ThPb3 (Pm-3m): calculated and measured properties

### Volume
| source | value | notes |
|---|---|---|
| r2SCAN+rVV10 | 28.76 Å³/atom | calculated |
| SevenNet-0 (machine-learned potential) | 29.89 Å³/atom | calculated |
| PBEsol | 28.3 Å³/atom | calculated |
| r2SCAN+SOC | 29.21 Å³/atom | calculated |
| r²SCAN | 29.31 Å³/atom | calculated |
| PBE | 29.82 Å³/atom | calculated |
| experiment | 28.61 Å³/atom | diffraction |
| experiment | 28.68 Å³/atom | diffraction |

### Lattice constant a
| source | value | notes |
|---|---|---|
| r²SCAN | 4.895 Å | calculated |
| experiment | 4.855 Å | L12, X-ray powder diffraction |
| experiment | 4.853 Å | L1_2 |
| experiment | 4.856 Å | L12, 298 K, X-ray powder diffraction |
| experiment | 4.859 Å | diffraction |

### Density
| source | value | notes |
|---|---|---|
| r²SCAN | 12.09 g/cm³ | calculated |
| r2SCAN+rVV10 | 12.32 g/cm³ | calculated |
| PBE | 11.89 g/cm³ | calculated |
| experiment | 12.31 g/cm³ | L12, X-ray density, X-ray powder diffraction |
| experiment | 12.38 g/cm³ | L12, 298 K, X-ray powder diffraction |

### Band gap
| source | value | notes |
|---|---|---|
| r2SCAN+SOC | 0.00 eV | calculated |
| r²SCAN | 0.00 eV | calculated |
| AM05+SOC | 0.00 eV | calculated |
| r2SCAN+rVV10 | 0.00 eV | calculated |
| PBEsol | 0.00 eV | calculated |
| PBE | 0.00 eV | calculated |
| experiment | 0 eV | AuCu3 type, a metal, no gap |

### Superconducting temperature
| source | value | notes |
|---|---|---|
| isotropic Eliashberg theory in r2SCAN | 3.9 K | calculated |
| anisotropic Eliashberg theory in r2SCAN | 3.9 K | calculated |
| experiment | 5.55 K | AuCu3 type |
| experiment | 5.5 K | L1_2 |